Cr3MoO8 in No. 65 | HSE06 | max. atomic spin moment ms: 2.778 μ_B
FeLiS2O8 in No. 12, at 6 GPa | PBEsol | max. atomic spin moment ms: 3.778 μ_B [observed: FeLiS2O8 (P21/c) at ambient pressure: ordered moment = 4.33 μB (for Fe, 1.85 K, neutron powder diffraction)]
FeRhCa3O6 in No. 167 | r2SCAN | max. atomic spin moment ms: 4.010 μ_B
Fe2Si in No. 194 | PBEsol | max. atomic spin moment ms: 2.027 μ_B
CoLiF4 in No. 14 | RPBE (remark: not the ground state) | max. atomic spin moment ms: 3.105 μ_B [observed: ordered moment = 3.62 μB (for Co, 2 K, neutron powder diffraction)]
MnCl2 in No. 12 | rev-vdW-DF2 | max. atomic spin moment ms: 4.401 μ_B
TiInAs2 in No. 156 | HSE03 | max. atomic spin moment ms: 0.904 μ_B
TiZrMn2O6 in No. 146, +3.6% biaxial strain in the (0001) plane, other dimensions held | HSE06 (remark: not the ground state) | max. atomic spin moment ms: 4.581 μ_B
V2CrInO8 in No. 12, -3% biaxial strain in the (001) plane | PBEsol | max. atomic spin moment ms: 2.622 μ_B | strain energy: 14.35 meV per atom | average in-plane stress (tensile positive): -5.872 GPa
VMn6HgO12 in No. 2 | PBE+U | max. atomic spin moment ms: 3.980 μ_B
CeNO4 in Cmcm, -3% uniaxial strain along [100] | PBE | max. atomic spin moment ms: 0.540 μ_B | strain energy: 3.498 meV per atom | uniaxial stress (tension positive): -2.317 GPa
Ga2CuO4 in No. 227, on the lattice of MnGa2O4 | revPBE | max. atomic spin moment ms: 0.562 μ_B